DFT results

[PBEsol+SOC] tetragonal CaCo₂Si₂ (No. 139), on the lattice of CaAg2Si2: density of states within about 0.2 eV of the Fermi energy = 0.632 states/eV per atom, largest atomic spin magnetic moment = 0.605 Bohr magnetons, largest absolute orbital contribution to an atom's magnetic moment = 0.027 Bohr magnetons
[GFN1-xTB (tight binding)] rhombohedral ordered Sn₀.₆Ge₀.₄ (No. 160): volume = 29 Å^3/atom
[hybrid DFT (HSE06)] ZrGa2 (Cmcm) (remark: without LO-TO splitting): highest phonon wavenumber at q = 0 (without LO–TO splitting) = 254 cm-1
[DFT (r2SCAN)] monoclinic ordered Mg₀.₂₅Cd₀.₅Hg₀.₂₅S₀.₂₅Se₀.₇₅ (No. 6): volume = 27 Å^3/atom
[DFT (r2SCAN)] orthorhombic calcium magnesium dioxide (No. 59), +2.4% biaxial strain in the (001) plane: theoretical energy band gap = 4.8 eV
[hybrid DFT (HSE06)] monoclinic BeZnCdTe₃ (No. 9): volume = 28 Å^3/atom
[BEEF-vdW] MgTiPd2 (Fm-3m): volume = 16 Å^3/atom
[GFN1-xTB (tight binding)] rhombohedral InB₃As₄ (No. 160), at 10 GPa: volume = 14 Å^3/atom
[r2SCAN+SOC] Hf6CNO (P312), -4.5% uniaxial strain along [1-100], other dimensions held: density of states within about 0.2 eV of the Fermi energy = 0.601 states/eV per atom
[DFT-PBEsol] monoclinic ordered Mg₀.₄Zn₀.₆O (No. 8): lowest optical-branch frequency at the BZ center (negative for an imaginary mode) = 105.2 cm-1, mean high-frequency relative permittivity = 4.062, isotropically averaged refractive index n(λ → ∞) = 2.015
[hybrid DFT (HSE06)] HfTiGe4 (Amm2): θ_D from elastic constants = 397.9 K
[optB86b-vdW] cubic TiIrAgCu (No. 216): density of states within about 0.2 eV of the Fermi energy = 0.669 states/eV per atom, mean Fermi speed = 3.918 10⁵ m/s
[DFT-PBEsol] hexagonal RuNi₂Cu (No. 187), -1.5% uniaxial strain along [1-100]: λ = 0.271, electronic mean free path at T = 300 K = 8.054 nm
[SevenNet-l3i5 (machine-learned potential)] FePt2Ni (P4/mmm): formation energy per atom = -0.2 eV/atom
[DFT-PBEsol] KSiO2H (Cmcm): electron effective mass m* = 0.93 m₀
[TM] rhombohedral YCrF₆ (No. 148) (remark: doubtful: it includes the strain energy of another functional's geometry): formation energy per atom = -3.4 eV/atom
[r2SCAN+D3(BJ)-ATM] monoclinic Mg₂ScWO₆ (No. 12): volume = 11 Å^3/atom
[CHGNet 0.3.0 (machine-learned potential)] rhombohedral MnCuF₆ (No. 148) (remark: not the ground state): elastic constant C44 = 38.58 GPa, Voigt-Reuss-Hill Poisson ratio ν_VRH = 0.204, longitudinal wave velocity of the polycrystalline aggregate = 4.200 km s⁻¹, transverse elastic wave velocity in the polycrystal = 2.562 km s⁻¹, θ_D from elastic constants = 364.2 K
[DFT-PBEsol] TiIrRhGa (I-4m2): density of states within about 0.2 eV of the Fermi energy = 0.267 states/eV per atom, mean Fermi speed = 6.727 10⁵ m/s, Hill shear modulus = 105.9 GPa, polycrystalline Young's modulus (Hill) = 276.6 GPa, elastic constant C11 = 341.2 GPa, elastic constant C12 = 186.4 GPa
[PET-MAD-S 1.6+D3(BJ) (machine-learned potential)] rhombohedral SrCdNBr (No. 166) (remark: without LO-TO splitting): highest phonon wavenumber at q = 0 (without LO–TO splitting) = 450 cm-1
[PBEsol+DMFT] tetragonal SrYRu₂Si₂ (No. 99), on the lattice of LaYRu2Si2: maximum dynamically screened moment of a d shell in the paramagnetic state = 0.061 Bohr magnetons, largest equal-time local magnetic moment of any d shell = 1.410 Bohr magnetons, quasiparticle mass enhancement = 1.045
[MACE-MPA-0+D3(BJ) (machine-learned potential)] monoclinic scandium sesquiselenide (No. 12) (remark: without LO-TO splitting): highest phonon wavenumber at q = 0 (without LO–TO splitting) = 295 cm-1
[DFT-PBEsol] Mg2Cd2HgSeTe4 (Cm), -2% biaxial strain in the (010) plane: elastic strain energy = 5.081 meV per atom, mean in-plane normal stress in the tension-positive convention = -1.237 GPa
[DFT-PBEsol] Ag2HgI4 (P-42m): theoretical direct gap E_g,dir = 0.973 eV; vs measured: Ag2HgI4 (I-4): band gap 2.45 eV (nanostructure, diffuse reflectance)
[TASK] monoclinic Sr₄AsSe₂I (No. 10): electron effective mass m* = 0.42 m₀
[hybrid DFT (HSE06)] Cs3H2F (Immm): theoretical energy band gap = 3.8 eV
[r2SCAN+D3(BJ)] tetragonal ordered ZrTaSe₀.₇₅S₀.₂₅ (No. 107), on the lattice of Ti4Ta4Se3S (remark: without LO-TO splitting): highest phonon wavenumber at q = 0 (without LO–TO splitting) = 407 cm-1
[DFT-PBEsol] monoclinic Ag₃AlGa₂O₆ (No. 12), +2% uniaxial strain along [001]: elastic strain energy = 2.604 meV per atom, uniaxial stress (tension positive) = 3.695 GPa
[AM05] Ca2RhPt3 (R-3m): density of states within about 0.2 eV of the Fermi energy = 0.405 states/eV per atom
[hybrid DFT (HSE06)] MgCd3SSe3 (R3m), +1% biaxial strain in the (0001) plane: lowest optical-branch frequency at the BZ center (negative for an imaginary mode) = 31.68 cm-1
[GW (G0W0@HSE06)] GaAl5SbAs5 (P3m1), -4.5% biaxial strain in the (0001) plane, other dimensions held: theoretical energy band gap = 1.0 eV
[DFT (LDA)] tetragonal Hf₄PtPd (No. 123): density of states within about 0.2 eV of the Fermi energy = 0.586 states/eV per atom